Computed values

[DFT-HSE06] AcBO3 (No. 11): calculated minimum direct band gap = 6.40 eV
[DFT-r2SCAN] Mn4BSb2 (No. 140): net magnetization = 1.82 Bohr magnetons per atom
[SCAN] intermetallic Ti2Ru5OsAl4 (No. 164): mass per unit volume = 9.21 g/cm^3, density of states at the Fermi energy = 0.67 per eV per atom
[DFT-PBEsol] Zr7RhInAl (P4/mmm), neutral In vacancy: change in net spin moment caused by a single vacancy = 0.00 μB
[DFT-r2SCAN] Gd3Mg2Si3O11N (I-4) (remark: the magnetic order is undecided): maximum local moment m_max = 6.88 μB, net magnetization = 0.00 T, lowest energy among non-FM spin configurations, referenced to FM = -1 meV per magnetic atom
[DFT-r2SCAN] YbNiH3 (Pm-3m): mass per unit volume = 9.20 g/cm^3, energy above the convex hull of competing phases = 13 meV atom⁻¹, energy of cohesion = 3.28 eV per atom, density of states at the Fermi energy = 0.43 per eV per atom
[DFT-r2SCAN] indium gallium oxide In2Ga4O9 (No. 193): cell volume per atom = 11.0 Å3/atom
[G0W0@r2SCAN (with r2SCAN's spin-orbit coupling added)] Sr2HfGeO6 (I4/m): calculated G0W0+SOC direct band gap = 7.06 eV, calculated difference between the direct and fundamental band gaps (G0W0+SOC) = 0.00 eV
[r2SCANh] Cu3AsS4 (I-42m): cell volume per atom = 18.1 Å3/atom [observed: Cu3AsS4 (Pmn21): volume = 18.46 Å³/atom (diffraction)]
[r2SCAN, against HSE06's band edges] BaCu2GeSe4 (No. 152), arsenic substituting for selenium: acceptor transition level relative to the valence band maximum = 0.77 eV, depth of the defect's deepest level from the nearer band edge = 0.77 eV, classical capture barrier = 0.94 eV
[DFT-r2SCAN] UFeAs (Pnma): cell volume per atom = 18.4 Å3/atom
[DFT-r2SCAN] strontium gadolinium hafnium oxide SrGd2HfO6 (No. 36): G = 48 GPa, Young modulus = 127 GPa
[r2SCAN+U] Fe3V2O8(AsO4) (No. 63): calculated band gap = 2.48 eV
[DFT-r2SCAN] zinc gallium oxide Zn13Ga2O16 (No. 166): ΔH_f = -1.60 eV per atom
[DFT-r2SCAN] copper gold aluminum oxide CuAuAl2O4 (No. 187): cell volume per atom = 10.5 Å3/atom
[r2SCAN+rVV10] AsTe3 (No. 166): cell volume per atom = 28.4 Å3/atom